| Crystal | Space group | Functional | Remark | Result | observed |
|---|---|---|---|---|---|
| cadmium thioaluminate | Pnma | HSE06+D3 | - | formation energy -1.08 eV/atom | - |
| Ba$_2$CdAs$_2$ (barium cadmium arsenide) | Ibam | r2SCAN meta-GGA | - | density 5.42 g/cm³; energy above competing phases 37 meV/atom; cohesive energy 3.30 eV/atom | - |
| Pr$_2$MgNiO$_6$ (praseodymium magnesium nickel oxide) | P2$_1$/c | r2SCAN meta-GGA | 4f moments left out | net magnetic moment 0.00 μB/atom | - |
| trirubidium heptaphosphide | P$\bar{3}$ | r2SCAN+rVV10 | - | volume 32.7 Å³/atom | - |
| Li$_3$Pr$_2$B$_3$O$_9$ | P2$_1$/c | r2SCAN meta-GGA | - | formation energy -2.92 eV/atom | - |
| InBO2 | R-3 | r2SCAN meta-GGA | - | density 4.68 g/cm³; energy above competing phases 93 meV/atom; cohesive energy 5.49 eV/atom; states at Fermi level 0.01 per eV per atom | - |
| monoclinic ordered Ac2Te0.5Se0.5S2 | P2_1/m, No. 11 | r2SCAN+rVV10 | - | density 6.97 g/cm³; energy above competing phases 36 meV/atom; cohesive energy 5.69 eV/atom | - |
| ZrBaNaSbO$_6$ | P4/nmm | HSEsol | - | calculated least direct gap 5.55 eV; density 5.93 g/cm³; energy above competing phases 0 meV/atom | - |
| tetragonal cesium gold nitride (Cs2AuN3) | P4/mbm | r2SCAN+rVV10 | with spin-orbit coupling | energy above competing phases 45 meV/atom | - |
| ilmenite-type SnTiO$_3$ | R$\bar{3}$ | HSE06 hybrid DFT | - | calculated band gap 2.18 eV | band gap = 1.82 eV (powder, diffuse reflectance) |
| Lu$_2$PtGe$_6$ (lutetium platinum germanide) | Cmce | r2SCAN meta-GGA | - | bulk modulus 104 GPa | - |
| LuBeAlO4 | Pnma | HSE06 hybrid DFT | - | calculated least direct gap 6.63 eV; calculated band gap with spin-orbit coupling 6.60 eV; density 6.45 g/cm³; energy above competing phases 23 meV/atom | - |
| cubic germanium telluride | - | HSE06 hybrid DFT | - | calculated band gap 0.54 eV | GeTe (amorphous): optical gap = 0.7 eV (298 K, Tauc gap) |
| platinum | Pm$\bar{3}$n | r2SCAN meta-GGA | - | formation energy 0.27 eV/atom | - |
| MgHf4Ti7N12 | P2/m | r2SCAN meta-GGA | - | formation energy -1.87 eV/atom | - |
| Ca$_6$KCsSi$_2$As$_2$ | P2/m | r2SCAN meta-GGA | - | formation energy -0.75 eV/atom | - |